Computed values

1. rutile GeO2 in P42/mnm, at 5 GPa: PET-OMat-S (machine-learned potential) c44 144.5 GPa [experiment: GeO2 (P42/mnm) at ambient pressure: C44 161.5 GPa (single crystal, ultrasonics)]
2. CoFeB2 in Pmn21, ε_biax = +1% in the (001) plane: PBE net spin moment 0.28 μB per atom
3. SnSi2 in I-4m2, +1.6% biaxial strain parallel to (110), zero out-of-plane strain: LDA E_strain 6.215 meV per atom, average in-plane normal stress (+ tensile, − compressive) 2.534 GPa
4. TaCrMoC3 in P3m1, +2% biaxial strain in the (0001) plane: MACE-MPA-0 (machine-learned potential) E_strain 12.88 meV per atom, average in-plane normal stress (+ tensile, − compressive) 9.952 GPa
5. α-CsCl in Pm-3m, -0.5% biaxial strain in the (111) plane: SevenNet-0 (machine-learned potential) volume per atom 37.2 Å^3/atom [experiment: unstrained CsCl (Pm-3m): volume 34.84 Å³/atom (diffraction)]
6. AuCu3-type In3Y: PBEsol (remark: without LO-TO splitting) maximum zone-center phonon frequency (no LO-TO splitting) 168 cm^-1
7. V2CO in R-3m: LDA formation energy from the elements -1.38 eV per atom
8. CdZnSe2 in P3m1, +1.5% shear strain between [1-100] and [0001]: PBE theoretical bandgap 0.77 eV [experiment: unstrained CdZnSe2 (alloy, F-43m): band gap 2.1 eV (experimental value quoted from Adachi's 2009 compilation)]